DFT results

formula, symmetry, case, theory, remark, result, lab value
aluminum metaphosphate (AlP3O9), "R-3, no. 148", -, DD-r2SCANH, -, calculated electronic band gap 11.47 eV, -
ZnZr(BO3)2, "R-3, no. 148", -, PBE, -, ρ_calc 4.45 g/cm3; decomposition energy (negative if stable) 50 meV atom⁻¹; atomisation energy per atom 6.34 eV/atom, -
ZrNCl, P213, -, r2SCAN+rVV10, -, formation energy -1.89 eV/atom, -
NiBe9 intermetallic, "R-3m, no. 166", -, r2SCAN, -, average volume per atom 8.1 Å^3/atom, -
BiSnO2Br, I4mm, -, r2SCAN+rVV10, -, calculated electronic band gap 1.79 eV, -
Nb2PdB6 (niobium palladium boride), "P6/mmm, no. 191", -, r2SCAN, -, formation energy -0.36 eV/atom, -
VFe2B2, P-4m2, -, r2SCAN, the magnetic order is undecided, maximum local magnetic moment 2.84 μ_B; μ_0M_s 0.00 T; modulus of the electron spin polarization P(E_F) 0.0 %; energy gain of the FM state over the most stable alternative spin configuration 0.0 meV per magnetic atom, -
MnFe2S4, R3m, -, r2SCAN+rVV10, -, ρ_calc 3.95 g/cm3; decomposition energy (negative if stable) 43 meV atom⁻¹; atomisation energy per atom 4.34 eV/atom; Fermi-level density of states 0.56 per eV per atom, -
lithium molybdenum selenide (LiMo3Se3), "P6_3/m, no. 176", -, r2SCAN, -, ρ_calc 6.20 g/cm3; decomposition energy (negative if stable) 44 meV atom⁻¹; atomisation energy per atom 4.41 eV/atom, -
strontium tantalum oxynitride (SrTaO2N), "Ima2, no. 46", -, r2SCAN, -, average volume per atom 13.3 Å^3/atom, -
CuMn(BO3)2, "P-1, no. 2", -, r2SCAN, -, "calculated smallest direct band-gap energy E_g,dir 0.64 eV", -
NiV3S6 (nickel vanadium sulfide), "C2/m, no. 12", -, r2SCAN, -, ρ_calc 4.01 g/cm3; decomposition energy (negative if stable) 42 meV atom⁻¹; atomisation energy per atom 4.64 eV/atom; Fermi-level density of states 0.35 per eV per atom, -
barium nitride (Ba3N2), "R-3c, no. 167", -, r2SCAN+rVV10, -, average volume per atom 26.0 Å^3/atom, -
Tl5O4F2, C2/m, -, r2SCAN+rVV10, -, calculated electronic band gap 0.00 eV, -
U2Cr, P6/mmm, -, r2SCAN, -, magnetic moment 0.00 μB per atom, -
rhombohedral KNbO3, R3m, -, r2SCAN, -, ρ_calc 4.59 g/cm3; atomisation energy per atom 5.94 eV/atom, "KNbO3 (distorted perovskite, Amm2): density = 4.62 g/cm³"
Tl2PbSnF6 (thallium lead tin fluoride), "P1, no. 1", -, HSE06, -, "calculated smallest direct band-gap energy E_g,dir 3.81 eV", -
HgPtF6 (mercury platinum fluoride), "R-3, no. 148", -, PBE, -, calculated electronic band gap 1.64 eV, -
Li2CuPO4, "I-42m, no. 121", -, r2SCANh, -, magnetic moment 0.00 μB per atom, -
NdGa intermetallic, "Cmcm, no. 63", -, PBE, -, compression modulus 55 GPa, -
β-BaV2(P2O7)2, -, -, r2SCAN+U, -, average volume per atom 13.6 Å^3/atom, BaV2(P2O7)2 (C2/c): volume = 12.52 Å³/atom (diffraction)
V3CN, Cmcm, -, r2SCAN, -, average volume per atom 9.5 Å^3/atom, -
B20 chromium monogermanide, -, no spin, r2SCAN, -, average volume per atom 13.1 Å^3/atom, -
Tl2PtI5 (thallium platinum iodide), "P2/m, no. 10", -, r2SCAN+rVV10, -, magnetic moment 0.00 μB per atom, -